[rev-vdW-DF2] AlAs₂B (Pmma): mean atomic volume = 22 Å³ per atom
[GGA-PBE] LuSr2VO6 (P4/mmm): mean atomic volume = 14 Å³ per atom
[GGA-PBEsol] Si₁₁Sn (P3m1), under biaxial strain of -2.25% in the (0001) plane: mean atomic volume = 20 Å³ per atom
[RPBE] BaCu2S2 (I4/mmm), -2% uniaxial strain along [100]: mean atomic volume = 20 Å³ per atom [lab value: unstrained BaCu2S2 (Pnma): volume 19.67 Å³/atom (diffraction)]
[GGA-PBE] FePtSb (P-62m), at 4 GPa: average DOS within approximately ±0.2 eV of the Fermi level = 1.097 states/eV per atom, spin polarization near EF = -53.77 %, maximum spin magnetic moment on a single atom = 2.521 Bohr magnetons
[GGA-PBE] BiSe₄Ta, two-dimensional (2D) nanosheet, uniaxial ΔL/L0 = +1% along the in-plane direction orthogonal to a shortest lattice vector: computed energy band gap = 0.0 eV
[GGA-PBEsol] AlAs₃In₅P₃ (P3m1): C13 = 35.76 GPa, C33 = 120.0 GPa, C44 = 27.45 GPa
[GGA-PBEsol] CaCdPd₂ (Fm-3m): mean atomic volume = 18 Å³ per atom
[MACE-MPA-0 (machine-learned potential)] Cr₇MoN₈ (Cm): mean atomic volume = 8 Å³ per atom
[PBE+U] Ca₂CrO₆Re (Fm-3m): lattice parameter a = 7.815 angstrom
[LDA] AlBNP (P3m1): average DOS within approximately ±0.2 eV of the Fermi level = 0.202 states/eV per atom
[PET-OMat-S (machine-learned potential)] Ge₂Pd₅PtSi (Pm), ε_[100] = -1%, uniaxial: mean atomic volume = 15 Å³ per atom
[LDA] Sb2Se2Te (R3m) (remark: doubtful: it includes the strain energy of another functional's geometry): formation energy per atom = -0.2 eV per atom
[GLLB-SC] YScGa4N6 (Cm), +2.4% biaxial strain in the (001) plane, other dimensions held: electron effective mass = 0.37 m₀
[LDA] GeNi₂Pd₂Si₃ (Pm): computed energy band gap = 0.0 eV
[MACE-MPA-0 (machine-learned potential)] B₁₂C₂Ga (R-3m), ε_[0001] = +2.4%, uniaxial: strain energy = 5.625 meV/atom, σ_uniaxial (tensile > 0) = 9.460 GPa